First-principles data

Cu2Rh7Sr3 (R-3m), at 2.5 gigapascals; HSE12s; volume: 17.3 Å³ per atom
Cu7S5SeTe (R3m), at 6 gigapascals; WC; density of states within about 0.4 eV of the Fermi level: 0.684 states/eV per atom
Mg3Cd4S6Se (R3m); PET-OMat-S+D3(BJ) (machine-learned potential); formation energy: -1.00 eV per atom
Sc2GaAl2N5 (I-4m2); v2-sregTM (remark: doubtful); hole mass (harmonic mean over directions): 0.948 m_e
urea (CH4N2O) (P-421m); HISS; theoretical band gap: 7.48 eV [lab value: optical gap 6.18 eV (optical data)]
ordered Ta0.5Nb0.5O2 (R3m); rVV10; density of states within about 0.2 eV of the Fermi level: 0.944 states/eV per atom
Tl2SeCl4Br2 (I4/mmm), -3% biaxial strain in the (001) plane; HSE06 hybrid DFT; theoretical band gap: 2.96 eV
ZrPo (P63/mmc); MS1; density of states within about 0.2 eV of the Fermi level: 0.306 states/eV per atom
MoTiGe4 (F222); SevenNet-l3i5 (machine-learned potential); volume: 15.8 Å³ per atom
CoIr2Zr4 (R-3m), at 16 gigapascals; DFT (PBEsol); net magnetic moment: 0.09 μB per atom
VAl3C2P2 (P-3m1); r2SCAN meta-GGA; formation energy: -0.22 eV per atom
Zr3TiSiGe (P-6m2); RPA@r²SCAN; formation energy: -0.58 eV per atom